First-principles data

With r²SCAN, we obtain for the (001) surface of TiGe2O6 (C2) (17.3 Å film) a calculated smallest direct gap of 4.586 eV.
With HSE, we obtain for the (11-20) surface of K2CdZnBi2 (P-6m2) (film 9.6 angstroms in thickness) a calculated smallest direct gap of 1.145 eV.
With PBEsol+D3, we obtain for a 2D form of ordered GaTe0.5Se0.5 (R3m) (2-layer stack) a calculated smallest direct gap of 0.971 eV. As measured, GaTe0.5Se0.5 (alloy, monoclinic, C2/m) has a band gap of 1.8 eV (nanostructure, photoluminescence).
Calculations on a (110) film of YScN2 (about 10 Å thick ({100} on the underlying cubic axes), with Al for the outermost Y) with GGA-PBEsol yield a calculated smallest direct gap of 0.384 eV.